First-principles data

With r²SCAN, we obtain for a two-dimensional crystal of Hf3S2Se2Te2 in C2/m, #12 (2 layers thick) a work function Φ of 4.9 eV.
Calculations on a substitutional Zn impurity at the Sb site in CsRbAgSbCl6 in F-43m, #216 (1 out of 4) with PBEsol yield a calculated largest Eg near the Fermi energy of 1.038 eV and a calculated energy of the lowest unoccupied state relative to the highest occupied state of 0.000 eV.
Calculations on SrCu2O2 in Fddd, #70 with PBE yield a lattice parameter a of 7.852 angstrom, a unit-cell parameter b of 7.854 angstrom and a c of 9.862 angstrom.
With PBE, we obtain for AgCuAl2 in P2/m, #10 an electronic DOS in a window of about ±0.4 eV centered on the Fermi energy of 0.350 states/eV per atom.
With PET-OMat-S (machine-learned potential), we obtain for ordered In0.5Ga0.5P0.25Sb0.75 in Pmm2, #25 a cell volume per atom of 31 Å³ per atom.
With PBEsol, we obtain for Ba substituting for Rb in Rb2Hg7 in P-3m1 (16.7% Ba) an electronic DOS in a window of about ±0.4 eV centered on the Fermi energy of 0.383 states/eV per atom.
As measured, YNiSi3 (Cmmm) has a band gap of 0 eV (a metal, no gap). Calculations on YNiSi3 in Cmmm with r²SCAN yield a calculated Eg of 0.0 eV.
Experimentally, Te (P3121) has a volume of 34.00 Å³/atom (diffraction). With PBE, we obtain for trigonal tellurium a cell volume per atom of 35 Å³ per atom.
Calculations on a two-dimensional crystal of Sb2Te3 (antimony telluride) in R-3m, #166 (1-layer slab) with revPBE+D3(BJ) yield an E_vac − E_CBM of 4.0 eV.
Calculations on β-NaFeO2-type magnesium silicon nitride(100) (slab thickness = 13.2 Å) with PBEsol yield a nearest-neighbor distance averaged over all atoms of 1.791 angstrom, a film thickness (nucleus to nucleus) of 11.62 angstrom and a min. internuclear distance of 1.645 angstrom.
With PBEsol, we obtain for half-Heusler HfPtGe(110) (slab thickness = 6.5 Å) a work function Φ of 4.4 eV.
As measured, Ge2N2O (Cmc21) has a volume of 13.68 Å³/atom (diffraction). With PBE, we obtain for Ge2N2O in Cmc2_1, #36 a cell volume per atom of 14 Å³ per atom.
Calculations on a neutral Li vacancy in NaLiNb2O6 in R3 (40-atom cell, from the pure elements) with PBE (remark: doubtful: it includes the strain energy of another functional's geometry) yield a formation energy of 5.0 eV.
Calculations on GeSb2Se4 in R3m with LDA yield a calculated Eg of 0.2 eV.
With LDA, we obtain for a substitutional Sb impurity at the Si site (site 1 of 2) in ordered Mg0.5Zn0.5SiO3 in R3, #146 (1 out of 8) a net spin magnetic moment per cell of 0.925 μB and a largest single-site spin moment (m_max) of 0.229 μB.
Calculations on TiMoSi4(110) in F222, #22 (slab thickness = 4.0 Å) with PBEsol yield a work function Φ of 4.2 eV.
Calculations on Co3Cu in Pm-3m, #221 with MEAM (force field) yield a shear modulus (VRH average) of 79.82 GPa, a Hill-averaged Young's modulus of 208.2 GPa, a highest phonon frequency at q = 0 for the cell used in the calculation of 232.4 cm⁻¹, a ΔE_mix vs. Fm-3m Cu and Fm-3m Co of 131.0 meV per atom, a Poisson's ratio (Voigt–Reuss–Hill average) of 0.304 and a longitudinal wave speed cL in a polycrystal of 5.688 km/s.
Calculations on alpha-tin monoxide (+0.5% biaxial strain in the (001) plane) with optB86b-vdW yield an electronic DOS in a window of about ±0.4 eV centered on the Fermi energy of 0.036 states/eV per atom.
In the lab, W (Im-3m) shows a volume of 15.85 Å³/atom (298 K, diffraction). Calculations on body-centered cubic tungsten with PBE yield a cell volume per atom of 16 Å³ per atom.
Calculations on a neutral O interstitial in alpha-Ga4GeO8 in C2/m (26-atom cell) with PBEsol yield a calculated largest Eg near the Fermi energy of 1.236 eV and a calculated energy of the lowest unoccupied state relative to the highest occupied state of 1.236 eV.
As measured, GaP (cubic -43m, F-43m) has a density of 4130 kg/m³. Calculations on GaP (gallium phosphide) in C2/m, #12 with PBEsol yield a lattice parameter a of 6.632 angstrom, a unit-cell parameter b of 3.829 angstrom, a c of 6.731 angstrom, a ρ of 4.142 g/cm^3, a nearest-neighbor distance averaged over all atoms of 2.287 angstrom and an average nearest-neighbor distance around P (CN = 4) of 2.328 angstrom.
Calculations on a two-dimensional crystal of Sn3SSe5 in P31m, #157 (1-layer slab) with rev-vdW-DF2 yield an E_f of -0.3 eV per atom.
Calculations on ZrPtSi2(100) in Pmn2_1, #31 (slab thickness = 8.1 Å) with PBEsol yield a surface energy γ of 1.4 J m⁻².
With r2SCAN+D4, we obtain for a (001) film of CaSi (about 10 Å thick) (remark: doubtful) an electronic DOS in a window of about ±0.2 eV centered on the Fermi energy of 0.206 states/eV per atom.
Calculations on a two-dimensional crystal of Ge2NBr with PBE yield an ionisation energy of 5.3 eV.
Calculations on WAlN2 in P3m1, #156 with PBE yield a lowest zone-center optical phonon frequency (negative if imaginary) of 173.4 cm⁻¹.
Calculations on a neutral Mn-site vacancy in pyrophanite (manganese titanate) in R-3, #148 (supercell of 40 atoms) with PBE yield a net spin magnetic moment per cell of 3.003 μB and a largest single-site spin moment (m_max) of 4.327 μB.
Calculations on the (11-20) surface of GaAl7 in R-3m (5.5 Å film) with LDA yield a calculated Eg of 0.0 eV.
Calculations on the (11-20) surface of Ga5PAs4 in R3m (6.0 Å film) with PET-OMat-S (machine-learned potential) yield a surface energy γ of 0.6 J m⁻².
Calculations on Mg3Zn3S2Se3Te in Pm, #6 with PBEsol yield a calculated Eg of 1.1 eV.
Calculations on InBP2 in P3m1 with PBE yield a cell volume per atom of 18 Å³ per atom.
Experimentally, YNi2Si2 (I4/mmm) has a volume of 14.97 Å³/atom (diffraction). With LDA, we obtain for YNi2Si2 in I4/mmm a cell volume per atom of 14 Å³ per atom.